Simulation summary

Calculations on Sc2AlGaO6 (Cm) with DFT-PBEsol yield a CBM effective mass of 0.57 m_0.
With DFT (LDA), we obtain for T2-Mo5B2Si (at 2.5 GPa) a computed electronic band gap of 0.00 eV. Experimentally, Mo5B2Si (I4/mcm) at ambient pressure has a band gap of 0 eV (a metal, no gap).
Calculations on TaInSr2N4 (C2/m) with PET-MAD-S 1.6+D3(BJ) (machine-learned potential) yield a B0 of 161 GPa.
With DFT-PBE, we obtain for Al4HfZrC5 (R3m) (+1.6% biaxial strain in the (0001) plane, other dimensions held) a DOS within ~0.4 eV of EF of 0.155 states/eV per atom, a ΔE vs. the undeformed cell of 9.145 meV per atom and a mean biaxial stress (tension positive) of 7.368 GPa.
Calculations on TaRuBa2O6 (P4/mmm) with DFT-PBEsol yield a DOS within ~0.2 eV of EF of 0.306 states/eV per atom, a spin polarization near the Fermi level of -27.19 % and a largest on-site spin moment of 0.712 Bohr magnetons.
With rev-vdW-DF2, we obtain for PdPtSe4 (P21/c) (+3% biaxial strain in the (001) plane) an a-axis length of 5.962 angstrom, a length of lattice vector b of 6.102 angstrom, a lattice constant c of 7.013 angstrom, a ρ of 8.038 g/cm³, a ⟨dNN⟩ of 2.484 angstrom and a smallest first-neighbour distance of selenium of 2.466 angstrom.
Calculations on MoZrS4 (P2/m) (at 2 GPa) with rev-vdW-DF2 yield a DOS within ~0.2 eV of EF of 0.590 states/eV per atom.
Calculations on TiMgH3 (Cmcm) with AM05 yield a DOS within ~0.2 eV of EF of 0.329 states/eV per atom.
With DFT-r2SCAN, we obtain for Hf2ZrSiO8 (Pmm2) a computed minimum direct band gap of 2.338 eV.
With MACE-MPA-0 (machine-learned potential), we obtain for HfIn4GeSi2O14 (Cm) a ΔEf of -2.31 eV per atom.
With DFT-PBE, we obtain for Mg2In2O5 (P63/mmc) (+2% biaxial strain in the (11-20) plane) a computed electronic band gap of 1.31 eV.
With PBE+D3(BJ), we obtain for MoWSe4 (P-6m2) (+1.2% biaxial strain in the (0001) plane) (remark: without LO-TO splitting) a maximum zone-center phonon frequency (no LO-TO splitting) of 345 cm⁻¹.